DFT results

1. Li3Sb (Fm-3m): GGA-PBEsol atomic volume 17.1 Å³ per atom; vs lab value: volume = 17.75 Å³/atom (diffraction)
2. ordered Na0.25Li1.75Se (P-43m): r²SCAN calculated VBM–CBM gap 3.54 eV
3. TiSiC2 (R3m), +0.75% (0001) biaxial strain: GGA-PBEsol elastic constant C33 361.4 GPa, elastic constant C44 29.78 GPa, total energy per atom referenced to zero strain 1.549 meV atom⁻¹, ⟨σ_∥⟩ (tension positive) 2.964 GPa, polycrystalline Poisson's ratio ν (Hill average) 0.333, polycrystalline longitudinal elastic wave velocity v_l 8.774 km/s
4. half-Heusler PtScSb: GGA-PBEsol atomic volume 21.0 Å³ per atom
5. AlTi2N MAX phase, +1.2% (0001) biaxial strain: GGA-PBEsol ε_⊥ (normal to the (0001) plane) -0.754 %
6. A15 SnNb3 (Pm-3n): GGA-PBE (remark: doubtful: it includes the strain energy of another functional's geometry) ΔH_f -0.18 eV per atom; vs lab value: NbSn0.3333 (alloy, Pm-3n): formation enthalpy = -21.59 kJ/mol (298 K, Knudsen effusion mass spectrometry at high temperature)
7. rutile ZnF2 (P42/mnm), +3% biaxial strain in the (001) plane: GGA-PBEsol a 4.863 Å, lattice parameter c 3.058 Å, theoretical density 4.748 g cm⁻³, mean NN distance 2.035 Å, smallest first-neighbour distance of fluorine 2.035 Å, largest F–ligand distance in the first coordination shell 2.095 Å; vs lab value: unstrained ZnF2 (rutile, P42/mnm): a = 4.72, c = 3.14 Å; unstrained ZnF2 (tetragonal, P42/mnm): density = 4.84 g/cm³
8. Ag2NiRh (P4/mmm): DFT-LDA calculated VBM–CBM gap 0.00 eV